First-principles data

tetragonal BiIO / r2SCAN0 / cell parameter a: 3.976 Å / cell parameter along the c axis: 9.589 Å [experimental value: a = 3.985, c = 9.129 Å (PbFCl type)]
B1 BaO / optB86b-vdW / G (polycrystalline average): 37.9 GPa / isotropic modulus of elasticity E: 97.6 GPa / isotropic transverse contraction ratio: 0.287 / second-order elastic constant C$_{11}$: 136 GPa / second-order elastic constant C$_{12}$: 46.4 GPa / second-order elastic constant C$_{13}$: 46.4 GPa [experimental value: shear modulus 36.7 GPa (rock salt, 280 K, adiabatic, Hill average of single-crystal constants, ultrasonic pulse), Poisson's ratio 0.256 (rock salt, single crystal, 298 K, Hill average from single-crystal constants, ultrasonic pulse), C11 121 GPa (rocksalt), C12 48.1 GPa (single crystal, 293 K, ultrasonic)]
Bi4GeTe7 in P-3m1 / rev-vdW-DF2 / cell parameter a: 4.390 Å / cell parameter along the c axis: 24.063 Å [experimental value: a = 4.348, c = 23.92 Å]
calcite-type BGaO$_3$ / DFT-PBE / atomic volume: 8.9 Å^3/atom [experimental value: volume 8.53 Å³/atom (100 K, diffraction)]
lillianite (Bi$_2$Pb$_3$S$_6$) / r2SCAN+D4 / calculated electronic band gap: 0.95 eV
B2 CoTi / vdW-DF3-opt2 / G (polycrystalline average): 59.2 GPa / isotropic modulus of elasticity E: 160 GPa / isotropic transverse contraction ratio: 0.347 / second-order elastic constant C$_{11}$: 246 GPa / second-order elastic constant C$_{12}$: 138 GPa / second-order elastic constant C$_{13}$: 138 GPa [experimental value: shear modulus 54 GPa, Young's modulus 143 GPa, C11 203 GPa (rectangular parallelepiped resonance), C12 129 GPa (rectangular parallelepiped resonance)]
KBO2 in R-3c / PBE+D3 / heat of formation: -2.35 eV per atom [experimental value: formation enthalpy -981.6 kJ/mol (298.15 K)]
GdSi in Pnma / revPBE / spin contribution to the Gd magnetic moment: 7.05 μB
tetragonal BiClO / PBE+D3 (remark: the highest polar mode's) / frequency of the q = 0 transverse optical mode: 465 1/cm
ClCrO in Pmmn / r2SCAN+rVV10, Reuss's bound, as under hydrostatic pressure / bulk elastic modulus: 32 GPa [experimental value: bulk modulus 29 GPa (orthorhombic FeOCl-type layered ambient phase, single crystal, single-crystal x-ray diffraction in diamond anvil cell)]
monoclinic O$_2$Zr in P2$_1$/c / r2SCAN+D4 / atomic volume: 11.7 Å^3/atom [experimental value: volume 11.74 Å³/atom (diffraction)]
AlC$_3$Ta$_4$ MAX phase / optB88-vdW / heat of formation: -0.55 eV per atom
chalcopyrite AlCuTe$_2$ / BEEF-vdW / calculated electronic band gap: 1.04 eV [experimental value: band gap 2.06 eV (chalcopyrite, 300 K)]
TmIn3 in Pm-3m / optB88-vdW / atomic volume: 24.5 Å^3/atom [experimental value: volume 23.72 Å³/atom (diffraction)]
orthorhombic SiSe2 in Ibam / RPBE (remark: it relaxed far from the starting structure) / calculated electronic band gap: 2.44 eV [experimental value: SiSe2 (phase not stated): band gap 2.4 eV]
spinel Co$_3$O$_4$ / revTPSS (remark: in its own antiferromagnetic order) / net spin moment: 0.00 μB/atom
BN in F$\bar{4}$3m / AM05 / bulk elastic modulus: 385 GPa [experimental value: bulk modulus 369 GPa (cubic)]
monoclinic LaO$_4$P, structure relaxed at the r²SCAN level / r2SCAN with independent particles and HSE06's gap, at 589 nm / real part of the refractive index: 1.76 / n$_{max}$ − n$_{min}$: 0.0397 [experimental value: refractive index 1.84 (monazite, at 589 nm, greatest principal value)]
gamma′-Ni3Al in Pm-3m / DFT (LDA) / bulk elastic modulus: 222 GPa [experimental value: bulk modulus 165 GPa (powder, energy-dispersive XRD in diamond anvil cell)]
cubic Laves phase Ir$_2$La / r2SCAN0 / heat of formation: -0.89 eV per atom
chalcopyrite CdP$_2$Si / r2SCAN0 / heat of formation: -0.32 eV per atom [experimental value: formation enthalpy -108.8 kJ/mol]
CMgNi$_3$ in Pm$\bar{3}$m / LAK / net spin moment: 0.07 μB/atom
O$_8$Te$_3$Zn$_2$ in C2/c / r2SCANh / electronic contribution to the dielectric constant: 3.86
Eu$_2$Ge$_2$OS$_6$Zn in P$\bar{4}$2$_1$m / vdW-DF2 / spin contribution to the Eu magnetic moment: 6.71 μB
rhombohedral Br$_3$CsGe in R3m / AM05 / heat of formation: -1.10 eV per atom
scheelite-type MoO$_4$Sr / PBE+D3 / longitudinal sound speed: 4.95 km s⁻¹ / S-wave velocity V$_S$: 2.69 km s⁻¹ / Debye temperature θ$_D$: 362 K [experimental value: longitudinal speed of sound 5.106 km/s (298 K, Hill average from single-crystal elastic constants, ultrasonic pulse), transverse speed of sound 2.83 km/s (298 K, Hill average from single-crystal elastic constants, ultrasonic pulse), Debye temperature 252 K (scheelite, from elastic constants)]
NdAlGe in I41md / rev-vdW-DF2 / atomic volume: 22.1 Å^3/atom
YGa in Cmcm / revPBE / heat of formation: -0.66 eV per atom [experimental value: formation enthalpy -140 kJ/mol (powder, high-temperature direct synthesis calorimetry)]
wurtzite OZn / DFT (r2SCAN) (remark: the highest of several in any direction) / ν$_{LO}$(Γ): 569 1/cm [experimental value: zone-centre LO phonon 590 cm⁻¹ (wurtzite)]
AlB2-type B$_2$Mn / DFT-PBEsol / atomic volume: 7.4 Å^3/atom [experimental value: volume 7.92 Å³/atom (diffraction)]
PrRu4P12 in Im-3, No. 204 / SCAN / second-order elastic constant C$_{33}$: 324 GPa / second-order elastic constant C$_{44}$: 115 GPa / second-order elastic constant C$_{66}$: 115 GPa
Eu$_3$Fe$_5$O$_{12}$ garnet / HSEsol / G (polycrystalline average): 79.9 GPa / isotropic modulus of elasticity E: 207 GPa / isotropic transverse contraction ratio: 0.298 / second-order elastic constant C$_{11}$: 284 GPa / second-order elastic constant C$_{12}$: 115 GPa / second-order elastic constant C$_{13}$: 115 GPa [experimental value: shear modulus 74.5 GPa (garnet, 298 K, Hill average of single-crystal stiffnesses), Young's modulus 192.6 GPa (garnet, 298 K, Hill average of single-crystal stiffnesses), Poisson's ratio 0.293 (garnet, 298 K, Hill average of single-crystal stiffnesses), C11 251 GPa (ultrasonic velocities), C12 107 GPa (garnet, single crystal, 300 K)]